DFT results

When K3AgAu2As2 (C2/m) is calculated with PET-OMat-S (machine-learned potential), the bulk elastic modulus is 20 GPa.
When the (11-20) surface of Y2TeSe (P63/mmc) (10.2 Å film) is calculated with GGA-PBEsol, the surface energy σ is 1.0 J/m².
When RbAlSe2 (C2/c) is calculated with r2SCAN meta-GGA, the photon energy at which the absorption coefficient reaches 10 μm⁻¹ is 4.324 eV, the reflectivity at 589 nm is 12.88 %, the index of refraction at 589 nm is 2.119, the 589 nm extinction coefficient is 0.000, the index of refraction at 193 nm is 2.409 and the 193 nm extinction coefficient is 1.710.
We ran HSE06 hybrid DFT on a (010)-oriented surface of TiNi2CuAl2 (Amm2) (8.5 Å thick film) and found that its workfunction is 4.5 eV.
When ThNiAl (P31m) is calculated with HISS, the density of states N(E) averaged over approximately E_F ± 0.4 eV is 0.354 states/eV per atom.
When a phosphorus substitutional on tellurium (P_Te) in LaBiTe (P4/nmm) (substitution level 1/8) is calculated with r2SCAN meta-GGA, the length of lattice vector a is 4.495 Å, the unit-cell parameter c is 9.634 Å, the average distance from the impurity site to the 5 nearest atoms is 3.116 Å and the atomic volume change ΔΩ/Ω_0 is -1.780 %.
When RbAg2AuSe2 (C2/m) is calculated with r2SCAN meta-GGA, the bulk elastic modulus is 14 GPa.
We ran rev-vdW-DF2 on a 2D sheet of InGaS3 (Cmc21) (1-layer slab) and found that its electron band mass is 0.31 m_0.
We ran MS-PBEl on MnZnCr3AlSe8 (R3m) and found that its total magnetic moment per atom is 1.0 Bohr magnetons per atom.
We ran DFT-LDA on a (11-20)-oriented surface of SrCaAu2Sn2 (P-3m1) (7.2 Å thick film) (remark: doubtful: it includes the strain energy of another functional's geometry) and found that its surface energy σ is 1.1 J/m².
When a tin substitutional on aluminum (Sn_Al) in Zr5AlPb2 (C2/c) (substitution level 1/4) is calculated with r²SCAN+SOC, the density of states N(E) averaged over approximately E_F ± 0.4 eV is 0.856 states/eV per atom.
We ran HSE06 hybrid DFT on Te substituting for As (site 1 of 2) in Sc6P2As3Sb (P-1) (1 in 9) (remark: doubtful: it includes the strain energy of another functional's geometry) and found that its energy of substitution is 0.4 eV.
When an antimony substitutional on selenium (Sb_Se) in famatinite-type Cu3AsSe4 (substitution level 1/16) is calculated with r²SCAN+SOC, the density of states N(E) averaged over approximately E_F ± 0.4 eV is 0.360 states/eV per atom.
When a neutral Ru vacancy in Mg3Ru (I4/mmm) (32-atom cell) is calculated with HSE06 hybrid DFT, the density of states N(E) averaged over approximately E_F ± 0.4 eV is 0.391 states/eV per atom.
When a phosphorus substitutional on nitrogen (P_N) in Hf4CN (I41md) (substitution level 1/6) is calculated with GGA-PBEsol, the energy of substitution is 2.4 eV.
We ran rVV10 on a 2D sheet of AlGeTe3 (P-31m) (1-layer slab) and found that its cleavage energy E_cl is 0.3 J/m².
When a film, in (10-10) orientation, of Zr3RhCo2Ga3 (film thickness ~12 Å, plane indexed on the ordered lattice, Mn replacing the outermost Co atoms) is calculated with r2SCAN meta-GGA (remark: doubtful: the cells may be in different spin or electronic states, so their differences needn't come from the stated change), the workfunction is 3.9 eV.
We ran r2SCAN meta-GGA on Cr2Fe (Fmmm) and found that its volume is 11 Å^3/atom.
When MgPd2Cu (P4/mmm) is calculated with r2SCAN meta-GGA, the density of states N(E) averaged over approximately E_F ± 0.4 eV is 0.247 states/eV per atom.
We ran HSE06 hybrid DFT on a phosphorus substitutional on antimony (P_Sb) in BaMg2SbBi (P3m1) (substitution level 1/9) and found that its energy of substitution is 0.0 eV.
We ran WC on Zn2SeTe (I-42d) (remark: doubtful: it includes the strain energy of another functional's geometry) and found that its ΔH_f is -0.5 eV atom⁻¹.
When YIr3B2 (P6/mmm) is calculated with OFR2, the density of states N(E) averaged over approximately E_F ± 0.4 eV is 0.328 states/eV per atom.
When a chromium substitutional on germanium (Cr_Ge) in WGe2 (I4/mmm) (substitution level 1/18) is calculated with GGA-PBEsol, the density of states N(E) averaged over approximately E_F ± 0.4 eV is 0.325 states/eV per atom, the spin polarisation near the Fermi level is 20.70 %, the total magnetization of the cell is 2.328 μ_B and the largest local magnetic moment (spin contribution) is 2.360 μ_B.
When ScInW2O8 (P-3m1) is calculated with HSE06 hybrid DFT, the median energy of optical excitations is 8.736 eV.
We ran GGA-PBEsol on a neutral vanadium-on-hafnium antisite (site 2 of 2) in Hf4VC5 (R-3m) (supercell size: 30 atoms) and found that its density of states N(E) averaged over approximately E_F ± 0.4 eV is 0.294 states/eV per atom.
When Co2FeSi (Fm-3m) is calculated with r2SCAN meta-GGA, the density of states N(E) averaged over approximately E_F ± 0.4 eV is 0.335 states/eV per atom, the spin polarisation near the Fermi level is -14.67 % and the largest local magnetic moment (spin contribution) is 3.091 μ_B. In experiments on it, the ordered moment is 2.6 μB (L2_1 full Heusler, for Fe, 300 K, XMCD at L2).
We ran PBEsol+DMFT on an indium substitutional on iron (In_Fe) in Heusler FeCo2Ge (substitution level 1/8) and found that its maximum PM-phase persistent d-shell moment is 2.576 μ_B and its maximum instantaneous local moment of a d shell is 2.761 μ_B.
When a gallium substitutional on indium (Ga_In) (site 2 of 2) in AuAg15In4 (P4/mmm) (substitution level 1/8) is calculated with r2SCAN meta-GGA, the length of lattice vector a is 4.163 Å, the unit-cell parameter c is 20.77 Å and the atomic volume change ΔΩ/Ω_0 is -0.747 %.
We ran r2SCAN meta-GGA on the neutral oxygen interstitial (O_i) in Sr2Pd3AgBi4 (P-4m2) (relative to the pure elements, supercell of 30 atoms) and found that its defect formation energy is -1.8 eV.
When Ni3Sb2As2 (P21/c) is calculated with BEEF-vdW (remark: doubtful: it includes the strain energy of another functional's geometry), the ΔH_f is -0.2 eV atom⁻¹.
When a sheet of MnAs2F12 (P-1) (2 layers) is calculated with HSEsol, the calculated bandgap is 5.1 eV.
When a (100)-oriented surface of BeZnSe2 (Pmn21) (9.5 Å thick film) is calculated with DFT-LDA, the ionisation energy is 6.0 eV.